When RbGdZnSe3 [Cmcm] is calculated with an estimate of Ce³⁺'s light (r²SCAN+U ΔSCF and a learned potential's force constants, scaled to measurement), the estimated energy of Ce³⁺'s 5d-4f emission is 2.48 eV. When LaNaCs₂I₆ [#225] is calculated with an estimate of Ce³⁺'s light (PBEsol ΔSCF and a learned potential's force constants, scaled to measurement), the estimated energy of Ce³⁺'s 5d-4f emission is 3.28 eV. When AlSr₂BaO₄F [#140] is calculated with an estimate of Ce³⁺'s light (PBEsol ΔSCF and a learned potential's force constants, scaled to measurement), the estimated energy of Ce³⁺'s 5d-4f emission is 3.22 eV. We ran an estimate of Ce³⁺'s light (PBEsol ΔSCF and a learned potential's force constants, scaled to measurement) on Al₂Sr₃Si₃O₁₂ [#230] and found that its estimated energy of Ce³⁺'s 5d-4f emission is 2.35 eV. We ran an estimate of Ce³⁺'s light (PBEsol ΔSCF and a learned potential's force constants, scaled to measurement) on Al₅Y₈Sr₈Ba₈Si₃O₃₇N₃ [#1] (site: Y1) and found that its estimated energy of Ce³⁺'s 5d-4f emission is 2.10 eV. When YGd₃O₆ [#148] is calculated with an estimate of Ce³⁺'s light (r²SCAN+U ΔSCF and a learned potential's force constants, scaled to measurement), the estimated energy of Ce³⁺'s 5d-4f emission is 2.86 eV. We ran an estimate of Ce³⁺'s light (r²SCAN+U ΔSCF and a learned potential's force constants, scaled to measurement) on Lu3YO6 [Ia-3] and found that its estimated energy of Ce³⁺'s 5d-4f emission is 2.03 eV. We ran an estimate of Ce³⁺'s light (PBEsol ΔSCF and a learned potential's force constants, scaled to measurement) on GdO(OH) [P21/m] and found that its estimated energy of Ce³⁺'s 5d-4f emission is 3.01 eV. We ran an estimate of Ce³⁺'s light (r²SCAN+U ΔSCF and a learned potential's force constants, scaled to measurement) on Lu₃Ba₄NaH₆O₆ [#148] and found that its estimated energy of Ce³⁺'s 5d-4f emission is 1.82 eV. When Sr₂BaSiO₅ [#140] is calculated with an estimate of Ce³⁺'s light (PBEsol ΔSCF and a learned potential's force constants, scaled to measurement), the estimated energy of Ce³⁺'s 5d-4f emission is 2.58 eV. We ran an estimate of Ce³⁺'s light (PBEsol ΔSCF and a learned potential's force constants, scaled to measurement) on Lu₂Ca₂LiNaSi₂O₈F₄ [#43] and found that its estimated energy of Ce³⁺'s 5d-4f emission is 2.70 eV. When GaYLiPN₄ [#82] is calculated with an estimate of Ce³⁺'s light (PBEsol ΔSCF and a learned potential's force constants, scaled to measurement), the estimated energy of Ce³⁺'s 5d-4f emission is 2.71 eV. When Na3YI2Br4 [P21/c] is calculated with an estimate of Ce³⁺'s light (r²SCAN+U ΔSCF and a learned potential's force constants, scaled to measurement), the estimated energy of Ce³⁺'s 5d-4f emission is 3.25 eV. We ran an estimate of Ce³⁺'s light (PBEsol ΔSCF and a learned potential's force constants, scaled to measurement) on Li16BaLa7Al7SiO32 [I-4] and found that its estimated energy of Ce³⁺'s 5d-4f emission is 3.05 eV. When CaSrBa₂Li₂Si₂N₆ [#15] is calculated with an estimate of Ce³⁺'s light (r²SCAN+U ΔSCF and a learned potential's force constants, scaled to measurement), the estimated energy of Ce³⁺'s 5d-4f emission is 0.82 eV. We ran an estimate of Ce³⁺'s light (r²SCAN+U ΔSCF and a learned potential's force constants, scaled to measurement) on Y₃Si₆N₁₁ [#100] and found that its estimated energy of Ce³⁺'s 5d-4f emission is 2.08 eV.